According to PBEsol, cubic KLaTiNbO₆ (F-43m) (under uniaxial strain of +0.8% in the [111] direction) has a density of states within about 0.2 eV of the Fermi level of 0.211 states/eV per atom, an energy relative to the unstrained cell of 0.292 meV/atom and a uniaxial stress, positive in tension of 1.112 GPa.
At the PBEsol level, tetragonal InSi₂TaO₈ (I-4m2) shows an energy of formation of -2.6 eV per atom.
At the PBE0@PBE level, m-HfO₂ shows a calculated smallest direct gap of 6.705 eV. In experiments on it, the smallest direct gap is 5.61 eV (monoclinic, powder, 300 K, diffuse reflectance).
At the PBE+D3(BJ) level, beta-GaS (P6₃/mmc) ((0001) plane strained biaxially by -1%) shows a lattice constant a of 3.570 Å, a lattice constant c of 15.54 Å, a density of 3.942 g/cm³, a mean distance to the nearest neighbour of 2.345 Å, a shortest distance from Ga to its first shell of neighbours of 2.345 Å and a longest distance from Ga to its first shell of neighbours of 2.454 Å. Experiment gives unstrained GaS (P63/mmc) a density of 3.86 g/cm³ (298 K). Experiment gives unstrained GaS (hexagonal, layered, P63/mmc) a = 3.59, c = 15.49 Å.
At the PBE+D3(BJ) level, hexagonal AlB₃N₄ (P-6m2) shows a volume of 10 Å³ per atom.
According to PBE+D3(BJ), monoclinic ZrCl₄ (P2/c) (under uniaxial strain of -3% in the [100] direction, other dimensions fixed) (remark: without LO-TO splitting) has a top optical phonon of 400 cm⁻¹.
At the PBE+U level, GeCr3MnO7 (P63) shows a largest spin moment on one atom of 4.450 μB.
According to PBE, orthorhombic In₄NAs₃ (Cmmm) has a volume of 21 Å³ per atom.
According to PBE, monoclinic Li₃AuB₄C₄ (P2/m) (constrained to the Li₃AgB₄C₄ lattice) has a mean distance to the nearest neighbour of 1.863 Å and a mean distance from the Au site to its 18 nearest neighbours of 2.684 Å.
At the PBE+D3(BJ) level, orthorhombic SbNbCl₄I₄ (Pmmm) shows an energy of formation of -0.9 eV per atom.
According to PBEsol, TiO2(B) (C2/m) (-0.75% uniaxial strain along [010]) has a longest distance from Ti to its first shell of neighbours of 2.132 Å and a mean transverse strain of 0.235 %.
According to PBE, Ti2TaVO8 (Cmm2) has a net moment of 0.2 μB per atom.